| crystal | space group | case | method | volume [Å³ per atom] | lab value |
|---|---|---|---|---|---|
| GdNiO2 | P4/mmm | at 12 GPa | r2SCAN meta-GGA | 11.2 | - |
| CaAuP | No. 194 | - | DFT (PBEsol) | 20.3 | volume = 20.47 Å³/atom (diffraction) |
| Pt4In3Ge | No. 139 | - | optPBE-vdW | 18.2 | - |
| MgNi2Al | No. 123 | - | r²SCAN+rVV10 | 12.6 | - |
| carbon disulfide | No. 205 | - | r²SCAN+D3(BJ) | 26.3 | - |
| SrMgSn2Se4 | No. 65 | ε_biax = -1.5% in the (100) plane | r²SCAN-L | 25.9 | - |
| arsenopyrite-type rhodium diantimonide | - | - | PET-MAD-S 1.6 (machine-learned potential) | 22.2 | volume = 21.58 Å³/atom (diffraction) |
| Hf3ZrP4O2 | Amm2 | - | MACE-MPA-0 (machine-learned potential) | 26.4 | - |
| YRh2P2 | No. 129 | - | DFT (PBEsol) | 15.6 | - |
| ordered Hf0.2Ti0.8S2 | No. 164 | - | rev-vdW-DF2 | 19.5 | - |
| ordered CdS0.25Se0.5Te0.25 | No. 25 | at 2 GPa | SevenNet-l3i5 (machine-learned potential) | 29.1 | - |
| Sr2NiAuAl4 | Amm2 | -2% biaxial strain in the (001) plane | r2SCAN meta-GGA | 21.5 | - |